L12 Mn3Ir in Pm-3m by PBE0 -> spin moment of Mn 4.27 μB [observed: ordered moment 2.6 μB (L12 (AuCu3 type), for Mn)]
D019 Mn3Ge by r2SCAN+rVV10 -> spin moment of Mn 3.60 μB [observed: ordered moment 2.4 μB (D0_19, for Mn, 77 K, composition Mn3.4Ge)]
α-MnAs by BLYP -> spin moment of Mn 3.17 μB, spin moment of As 0.12 μB [observed: ordered moment 2.7 μB (NiAs type, powder, for Mn, 293 K, magnetic form factor extrapolated to zero scattering vector, neutron diffraction), ordered moment 0.23 μB (NiAs type, for As, magnitude only, polarized neutron diffraction)]
β-MnB by HSE06+D3 -> spin moment of Mn 3.12 μB
C1b SnPtMn by AM05 -> spin moment of Mn 3.58 μB [observed: ordered moment 3.52 μB (cubic half-Heusler, for Mn, 2 K, powder neutron diffraction)]
sursassite Mn2Al3Si3O14H3 by r2SCAN+D3 (remark: D3 may have made this false) -> spin moment of Mn 4.23 μB
MnCu6La4S10 in P-1, #2 by r2SCAN+rVV10 -> spin moment of Mn 4.32 μB
PdMn in Pm-3m, #221 by BEEF-vdW -> spin moment of Mn 3.98 μB [observed: PdMn (P4/mmm): ordered moment 4.4 μB (for Mn, neutron diffraction)]
ilmenite-type TiMnO3 by vdW-DF2 -> spin moment of Mn 3.96 μB [observed: ordered moment 4.55 μB (powder, for Mn, 4.2 K, neutron diffraction)]
marokite (Mn2CaO4) by B3LYP -> spin moment of Mn 3.24 μB [observed: ordered moment 3.6 μB (orthorhombic, for Mn, 4.2 K)]
MnCsBr3 in P63/mmc, #194 by revPBE -> spin moment of Mn 4.43 μB [observed: ordered moment 3.3 μB (for Mn, extrapolated to 0 K, by neutron scattering)]
YMnO3 in P63cm by r2SCAN0 -> spin moment of Mn 3.28 μB [observed: ordered moment 3.5 μB (hexagonal YMnO3 type, for Mn, neutron diffraction)]